{"compound": "Cs4NiO2Br3", "space_group": "P-1", "method": "r2SCAN meta-GGA", "maximum local magnetic moment [Bohr magnetons]": 0.65, "saturation magnetization [T]": 0.03, "energy change from FM to the most stable non-FM ordering [meV per magnetic atom]": 0.0}
{"compound": "CoLiSbO₄", "space_group": "No. 11", "method": "r²SCAN+U", "E_f [eV per atom]": -1.68}
{"compound": "CsPaB₂O₆", "space_group": "No. 141", "system": "NM calculation", "method": "r2SCAN meta-GGA", "cell volume per atom [Å3/atom]": 17.9}
{"compound": "AuBa₂Sb", "space_group": "No. 225", "method": "r²SCAN+rVV10", "hole effective mass in the heaviest direction [m0]": 0.28, "hole DOS mass [m0]": 1.58, "separation ΔE between the top valence band and the next lower band at the hole band edge [eV]": 0.81, "minimum VB1–VB2 splitting over states near the VBM [eV]": 0.71}
{"compound": "CsCuF5", "space_group": "Immm", "method": "r2SCAN meta-GGA", "magnetization M [Bohr magnetons per atom]": 0.00}
{"compound": "RbSe", "space_group": "No. 189", "method": "DFT (PBE)", "magnetization M [Bohr magnetons per atom]": 0.00}
{"compound": "TiCrCs₂Cl₆", "space_group": "No. 12", "method": "r²SCAN+U", "remark": "the magnetic order is undecided", "maximum local magnetic moment [Bohr magnetons]": 3.42, "saturation magnetization [T]": 0.00, "energy change from FM to the most stable non-FM ordering [meV per magnetic atom]": -92.2}
{"compound": "ZnAg₂SiS₄", "space_group": "No. 7", "method": "HSE06 hybrid DFT", "calculated VBM–CBM gap [eV]": 2.96, "expt.": "optical gap 3.28 eV (at an unstated temperature, by diffuse reflectance spectroscopy)"}